When monoclinic CaMgC4 (Cm) is calculated with PBEsol+D3, the directionally averaged hole effective mass (harmonic mean) is 4.664 mₑ. When the (11-20) face of trigonal Pb2SnS2Se (P3m1) (6.4 Å film) is calculated with DFT (PBE), the surface energy per unit area is 0.4 J/m^2. When the (100) face of orthorhombic AgBiSCl2 (Cmcm) (4.0 Å film) is calculated with PBE0@PBE, the ionisation energy is 7.5 eV. We ran DFT-LDA on the (100) face of orthorhombic Ge5Si (Imm2) (6.0 Å film, hydrogen-capped) and found that its electron affinity is 2.8 eV. When a neutral mercury vacancy in rhombohedral CdHgSSe (R3m) (28-atom cell) is calculated with DFT (PBE) (remark: doubtful), the cell spin magnetic moment is 0.444 μB and the maximum spin magnetic moment on a single atom is 0.039 μB. When orthorhombic Cd5STe4 (Imm2) is calculated with DFT (PBEsol), the E_f is -0.4 eV atom⁻¹. We ran DFT (PBEsol) on silicon at the phosphorus position in a sheet of MnPTe3 (1 in 6) and found that its work function φ is 4.4 eV. We ran WC on a neutral H interstitial in alpha-TeO2 (P41212) (24-atom cell, O-rich) (remark: doubtful: it includes the strain energy of another functional's geometry) and found that its defect formation enthalpy ΔHf is 1.0 eV. When chalcopyrite CdSiAs2 is calculated with SevenNet-0 (machine-learned potential), the stiffness matrix element C44 is 21.42 GPa, the Hill-averaged Poisson ratio is 0.363, the longitudinal wave velocity of the polycrystalline aggregate is 4.105 km s⁻¹, the transverse wave speed cT in a polycrystalline solid is 1.902 km s⁻¹ and the θD from elastic constants is 218.0 K. We ran DFT-LDA on a (10-10) slab of PtTe2 (about 14 Å thick, with Se for the outermost Te) and found that its DOS within ~0.2 eV of EF is 0.412 states/eV per atom. When rhombohedral CuInSe2 (R3m) is calculated with DFT (PBE), the DOS within ~0.4 eV of EF is 0.178 states/eV per atom. When orthorhombic Ti2TaNbO8 (Immm) is calculated with DFT (PBEsol), the E_f is -2.9 eV atom⁻¹. We ran PET-OMAD-S (machine-learned potential) on the (110) face of cubic SbNa3 (8.0 Å film) and found that its surface energy per unit area is 0.4 J/m^2. We ran DFT (PBE) on monoclinic MgGeO3 (C2/m) and found that its E_f is -1.9 eV atom⁻¹. As measured, MgGeO3 (phase not stated) has a formation enthalpy of -1208.3 kJ/mol (298 K). When Al substituting for Hg (site 2 of 3) in HgS (P63mc) (1 in 18) is calculated with PET-OMAD-S (machine-learned potential), the ΔE_sub is -2.0 eV. When orthorhombic Ag6Pb6Au2BiSb (Amm2) is calculated with DFT (PBEsol), the DOS within ~0.4 eV of EF is 0.372 states/eV per atom. We ran EAM (force field) on the (100) surface of Ni3Fe (Pmmn) (8.0 Å film) and found that its surface energy per unit area is 1.6 J/m^2. We ran PBE0@PBE on a sheet of BN (Fmm2) (5 layers) and found that its electron affinity is 1.2 eV. As measured, BN (cubic, F-43m) has an electron affinity of -0.3 eV. When the (100) surface of HfO2 (Pca21) (5.2 Å film) is calculated with r2SCAN meta-GGA (remark: doubtful: a label or description may not fit the structure that was computed), the calculated direct band gap is 4.580 eV. Measurements on bulk HfO2 (phase not stated) find a smallest direct gap of 5.9 eV. When a freestanding sheet of Pb5Ge3Se8 is calculated with PBEsol+SOC, the calculated E_gap is 0.9 eV. When the (0001) surface of C40 TaSi2 (P6222) (11.0 Å film) is calculated with DFT (PBEsol), the work function φ is 4.3 eV. Measurements on TaSi2 (P6222) find a work function of 4.71 eV (298 K). We ran DFT (PBEsol) on tetragonal Al8As3PSb4 (I-4m2) and found that its empirical-model Hv is 5.098 GPa, its longitudinal wave velocity of the polycrystalline aggregate is 5.276 km s⁻¹, its transverse wave speed cT in a polycrystalline solid is 2.949 km s⁻¹ and its θD from elastic constants is 331.5 K. We ran HSE06 hybrid DFT on β-Cu2HgI4 and found that its calculated E_gap is 1.7 eV. In the lab, Cu2HgI4 (I-42m) shows a band gap of 1.96 eV (film, optical measurement). When the (001) face of rocksalt HfN (13.6 Å film) is calculated with DFT (PBE), the work function φ is 2.3 eV. Experiment gives HfN (Fm-3m) a work function of 3.7 eV.